Simulation summary

Within PET-MAD-S 1.6 (machine-learned potential), TaMoAs₂ in P2₁/m, #11 is found to have an average volume per atom of 17 A^3/atom.

Within GFN1-xTB (tight binding), AlGaPAs in R3m, #160 is found to have an average volume per atom of 22 A^3/atom.

Y₂PtAuZn₂ in P4mm, #99 (1 + 1 superlattice) was studied in PET-OMAD-S (machine-learned potential), where its average volume per atom equals 19 A^3/atom.

AgMnO₂ in P6₃/mmc, #194 was studied in PBEsol, where its average volume per atom equals 11 A^3/atom.

In2AlBN4 in P3m1 (2 + 2 superlattice) was studied in PBE, where its average volume per atom equals 12 A^3/atom.

Within r²SCAN, antifluorite magnesium silicide is found to have an average volume per atom of 21 A^3/atom. When it is measured, the volume is 21.22 Å³/atom (diffraction).

Cd₂ZnHgS₂Se₂ in R3m, #160 (1 + 1 superlattice) was studied in PBE+D3(BJ), where its average volume per atom equals 26 A^3/atom.

Within PBEsol, HfV₂TiSi₈ in Amm2, #38 is found to have an average volume per atom of 14 A^3/atom.

Within PET-OMat-S (machine-learned potential), rocksalt hafnium mononitride in Fm3̄m, #225 is found to have an average volume per atom of 12 A^3/atom. Experiment gives it a volume of 11.53 Å³/atom (diffraction).

Within PBEsol, FePdNiPt in P4/mmm, #123 (2 + 2 superlattice) is found to have an average volume per atom of 13 A^3/atom.

BaP₂ in P6/mmm, #191 was studied in PBE, where its average volume per atom equals 25 A^3/atom.

TaInSeS in Pmm2, #25 (1 + 1 superlattice) was studied in MACE-MPA-0 (machine-learned potential), where its average volume per atom equals 23 A^3/atom.

Within PBEsol, NbTiGe₂ in Pmmm, #47 is found to have an average volume per atom of 16 A^3/atom.

gadolinium mononitride (GdN) in Fm3̄m, #225 was studied in PBEsol, where its average volume per atom equals 15 A^3/atom. Experimentally, it has a volume of 15.62 Å³/atom (diffraction).

Within LDA, Sn2Ge2SSe3 in Pm (4 + 4 superlattice) is found to have an average volume per atom of 23 A^3/atom.

gallium(III) nitride (GaN) was studied in PBEsol, where its average volume per atom equals 11 A^3/atom. When GaN (P63mc) is measured, the volume is 11.52 Å³/atom (diffraction).